First-principles data

A (100)-oriented surface of LaSi2TaO8 in I-4m2 (3.4 Å thin film) was studied in PW91, where its computed smallest direct gap equals 1.663 eV.
A (100)-oriented surface of LiBeAs in P4/nmm (7.5 Å thin film) was studied in HSE06@PBE, where its computed smallest direct gap equals 2.169 eV.
A (11-20)-oriented surface of CdHgSTe in R3m (4.4 Å thin film) was studied in r2SCAN, where its computed smallest direct gap equals 1.860 eV.
A (110)-oriented surface of rocksalt sodium chloride in Fm-3m (9.9 Å thin film) was studied in HSEsol, where its computed smallest direct gap equals 5.577 eV. In the lab, bulk NaCl (rock-salt, Fm-3m) shows a band gap of 8.5 eV (approximate).
A (001)-oriented surface of wolframite indium tantalate in P2/c (10.4 Å thin film) was studied in HSE06@PBE, where its computed smallest direct gap equals 4.502 eV.
Within PBE0@PBE, AgP2BiSe6 in R-3 (remark: doubtful: the k-mesh, or the interpolation on it, may be too coarse) is found to have a computed smallest direct gap of 2.549 eV. In the lab, it shows a smallest direct gap of 1.67 eV (20 K, micro-thermoreflectance).
A (100)-oriented surface of B2AlN3 in I-4m2 (5.4 Å thin film) was studied in PBE0@PBE, where its computed smallest direct gap equals 5.035 eV.
The (100) surface of YAgTe2 in P-421m (13.8 Å film) was studied in HSE06, where its computed smallest direct gap equals 1.510 eV.
SnSiC2 in P3m1 was studied in PBEsol, where its computed smallest direct gap equals 2.157 eV.
A thin (10-10)-oriented layer of aluminum arsenide (AlAs) (around 14 Å in thickness) was studied in HSE06, where its computed smallest direct gap equals 2.324 eV.
Within PBE, a (10-10)-oriented surface of silver bifluoride (AgHF2) in R-3m (8.9 Å thin film) is found to have a computed smallest direct gap of 0.947 eV.
Within HSE06@PBE, a (001)-oriented surface of beta-TaNO in P2_1/c (7.7 Å thin film) is found to have a computed smallest direct gap of 3.243 eV. Measurements on bulk TaNO (P21/c) find a smallest direct gap of 2.67 eV (powder, optical).
Within LDA, MgZnO2 in P3m1 is found to have a computed smallest direct gap of 1.525 eV. When MgZnO2 (alloy, P63mc) is measured, the band gap is 4.5 eV (film).
Within HSE06@PBE, MoSSe in P3m1 is found to have a computed smallest direct gap of 1.437 eV.
Within HSE06, a (11-20)-oriented surface of LiBaBi in P-6m2 (12.1 Å thin film) is found to have a computed smallest direct gap of 0.445 eV.
Within r2SCAN+rVV10, a sheet of WSeTe in P63mc (2 layers) is found to have a computed smallest direct gap of 0.731 eV.
Within HSE06@PBE, a (0001)-oriented surface of β-tin nitride (3.4 Å thin film) is found to have a computed smallest direct gap of 2.420 eV. When bulk Sn3N4 (γ, spinel, Fd-3m) is measured, the band gap is 1.6 eV (direct, approximate).
A (110)-oriented surface of Sr2SeS in P4/mmm (12.4 Å thin film) was studied in HSE06@PBE, where its computed smallest direct gap equals 3.429 eV.
A 2D sheet of Al2SeS in R3m (4L) was studied in PBE+D3(BJ), where its computed smallest direct gap equals 2.344 eV.
Within AM05, a (11-20)-oriented surface of YInTeSe in R3m (4.2 Å thin film) is found to have a computed smallest direct gap of 1.762 eV.
Within r2SCAN, a (100)-oriented surface of Cd5S3Se2 in I-4m2 (4.2 Å thin film) is found to have a computed smallest direct gap of 2.281 eV.
The (11-20) surface of w-BN in P63mc (6.4 Å film) was studied in PBE, where its computed smallest direct gap equals 4.004 eV. When BN (hexagonal layered, P63/mmc) is measured, the smallest direct gap is 6.36 eV (film, 300 K, photocurrent excitation spectroscopy).
Within PBE0@PBE, a (11-20)-oriented surface of BeCdSSe in R3m (3.9 Å thin film) is found to have a computed smallest direct gap of 4.496 eV.
Within PBE0@PBE, a (11-20)-oriented surface of CdZnSSe in P3m1 (4.0 Å thin film) is found to have a computed smallest direct gap of 4.268 eV. In the lab, Cd0.5Zn0.5S0.5Se0.5 (wurtzite, P63mc) shows a band gap of 2.45 eV (film, 300 K, optical transmission).